First-principles data

MgZrTa2O8 in P2; DD-PBE0; calculated widest gap near the Fermi level: 5.983 eV; calculated gap between filled and empty levels: 5.983 eV
Mg2SnSiN4 in I-42m, #121, P incorporated on the N sublattice (PN), with 12.5% phosphorus; DSH; calculated widest gap near the Fermi level: 1.976 eV; calculated gap between filled and empty levels: 1.976 eV
cubic BaSnO3 in Pm-3m, #221, P incorporated on the Sn sublattice (PSn), substituted fraction x = 1/8; PBEsol; calculated widest gap near the Fermi level: 0.703 eV; calculated gap between filled and empty levels: 0.000 eV [experimental value: undoped BaSnO3 (cubic perovskite, Pm-3m): band gap = 2.99 eV (single crystal, 300 K, optical absorption)]
MgTiF6 in Fm-3m, #225, Au incorporated on the Mg sublattice (AuMg), substituted fraction x = 1/8; HSE06 (remark: doubtful); calculated widest gap near the Fermi level: 3.057 eV